compound; symmetry; case; functional; remark; volume [Å³ per atom]; experiment
CrRu2ZnCd; Pmmn, no. 59; -; PET-OMat-S (machine-learned potential); -; 15.2; -
ordered MgS0.4Se0.2Te0.4; Cm, no. 8; -; PET-OMAD-S (machine-learned potential); -; 27.1; -
Ag2MgSiO4; I-4, no. 82; -; hybrid DFT (HSE06); -; 13.1; -
Ti2PtNiSi2; R3m; +2.4% uniaxial strain along [11-20]; PET-OMat-S+D3(BJ) (machine-learned potential); -; 15.5; -
Ga6AsP5; C222, no. 21; uniaxially strained by +0.8% along [010]; DFT (PBEsol); -; 20.5; -
TaW3S5Se3; Cm, no. 8; (100)-plane biaxial strain: +2%; r²SCAN+D3(BJ); -; 19.9; -
NaAg3ZrSe2S2; Cmm2; -; DFT (r2SCAN); -; 26.5; -
ThCu2Sb2; P-3m1, no. 164; (0001)-plane biaxial strain: +1.5%; OFR2; -; 23.4; -
WSnS2Se2; P-6m2, no. 187; -; rev-vdW-DF2; -; 21.4; -
C6H12P2O8; P-1; -; HSE06+D3; -; 10.6; -
TiGa2; Cmmm; -; DFT (PBEsol); -; 15.2; -
Ge3P4; P-43m, no. 215; -; hybrid DFT (HSE06); -; 20.2; -
CoB2PbO6; R-3; -; DFT (r2SCAN); -; 10.2; -
lithium aluminum selenide (LiAlSe2); I-42d, no. 122; uniaxially strained by -1.6% along [100]; hybrid DFT (HSE06); -; 23.0; -
AlBN2; Pmm2, no. 25; 2 GPa; r²SCAN+rVV10; -; 10.2; -
MgRuCuZn; Pmmm; +3.6% biaxial strain in the (001) plane; vdW-DF2; -; 15.8; -
Ge2Sb2Se5; Cm, no. 8; uniaxially strained by +1.5% along [100]; DFT (PBEsol); -; 25.3; -
sodium carbide (NaC); P-6m2, no. 187; -; DFT-LDA; -; 12.3; NaC (I41/acd): volume 18.01 Å³/atom (diffraction)
In2Ga5PSb6; R3m, no. 160; -; CHGNet 0.3.0+D3(BJ) (machine-learned potential); doubtful: it relaxed to a cell whose proportions differ from the given one's by over 8%; 28.3; -
PdCu2Al3; P4/mmm; -0.8% biaxial strain in the (001) plane; DFT (r2SCAN); -; 13.3; -
lithium niobate-type zinc metagermanate; -; 4.5 GPa; rigid-ion Morse (force field); -; 9.3; -
InGa4AlN6; P3, no. 143; uniaxially strained by -1% along [0001]; GFN1-xTB (tight binding); -; 13.4; -
YAgSi; P63/mmc, no. 194; -; PET-OMat-S (machine-learned potential); -; 20.7; -
AuAgPd2In2; P3m1; +2% biaxial strain in the (0001) plane; PET-OMat-S (machine-learned potential); -; 18.5; -